Calculations on the NiAgAl$_{2}$(110) surface (#123) (6.1 Å thick film) with LDA (remark: doubtful) yield a density of states N(E) averaged over approximately E$_{F}$ ± 0.2 eV of 0.254 states/eV per atom.
Calculations on TaMoN$_{2}$ (#187) with PET-OMAD-S (machine-learned potential) yield an elastic stiffness c44 of 256.6 GPa, a Poisson's ratio from the Hill-averaged bulk and shear moduli of 0.247, an isotropic aggregate V$_{P}$ of 6.993 km s⁻¹, a speed of sound (shear waves, polycrystal) of 4.052 km s⁻¹ and a Debye temperature (elastic) of 617.2 K.
Calculations on Y substituting for Hf in HfMn (Fd-3m) (1 in 12) with PET-OMat-S (machine-learned potential) yield a substitution energy of 1.12 eV.
Calculations on La$_{2}$Rh$_{3}$PdSn$_{2}$ (#156) with PBEsol yield a density of states N(E) averaged over approximately E$_{F}$ ± 0.4 eV of 0.594 states/eV per atom.
Calculations on Sr$_{2}$RuGa$_{6}$ (#147) with HSE06 yield a density of states N(E) averaged over approximately E$_{F}$ ± 0.4 eV of 0.332 states/eV per atom.
Calculations on a $\mathrm{Mn_{Ti}}$ center (next to 1 Al, 12 Fe and 3 Ti) in Ti$_{3}$Fe$_{8}$Al (#156) (1-in-9 replacement) with PBEsol yield a density of states N(E) averaged over approximately E$_{F}$ ± 0.4 eV of 1.196 states/eV per atom, a spin polarization near the Fermi level of -3.60 %, a total spin magnetic moment of the cell of 21.6 μ_B and a largest atomic spin magnetic moment of 2.772 μ_B.
Calculations on Sn substituting for In (10-fold site) in BaIr2In9 (P6/mmm) (1 in 18) with HSE06 yield a substitution energy of 0.34 eV.
As measured, K2FeC4O4 (Fddd) has a = 5.543, b = 11.557, c = 23.072 Å (diffraction, on the paper's own axes). With HSE06, we obtain for K2FeC4O4 (Fddd) a lattice constant a of 5.576 Å, a cell length b of 11.55 Å and a lattice constant c of 23.52 Å.
With r2SCAN, we obtain for the Mn$_{2}$FeAl$_{3}$(110) surface (#123) (6.0 Å thick film) a total magnetic moment per atom of 1.44 μ_B/atom.
Calculations on a $\mathrm{Pt_{Ir}}$ center (site 2 of 2) in MoIr$_{2}$ (#62) (1-in-16 replacement) with r2SCAN yield a substitution energy of 0.19 eV.
Calculations on the Pu$_{2}$Pd$_{2}$In(100) surface (#127) (7.4 Å thick film) with PBEsol (remark: not the ground state) yield a vacuum work function of 3.11 eV.
Experiment gives undoped Mg2Si (antifluorite, Fm-3m) a band gap of 0.77 eV (0 K). With LAK, we obtain for a neutral $\mathrm{V_{Mg}}$ center in cubic Mg$_{2}$Si (48-atom supercell) a calculated max. energy gap near E$_{F}$ of 0.864 eV and a calculated occupied-unoccupied gap of 0.000 eV.
Calculations on a 2D sheet of ordered GaSe$_{0.5}$S$_{0.5}$ (#160) (2 ML) with HSE06@PBE yield a calculated bandgap of 2.56 eV.
Calculations on the Tl$_{2}$ZnSnSe$_{4}$(100) surface (#121) (8.0 Å thick film) with PET-OMat-S (machine-learned potential) yield a surface formation energy of 0.10 J/m².
With PBEsol, we obtain for the CdHg$_{4}$ZnS$_{6}$(010) surface (#8) (12.2 Å thick film) a surface formation energy of 0.25 J/m².
Experiment gives MgTe (phase not stated) a band gap of 3.49 eV. With HSE06+SOC, we obtain for NiAs-type MgTe a calculated max. energy gap near E$_{F}$ of 1.273 eV and a calculated occupied-unoccupied gap of 1.273 eV.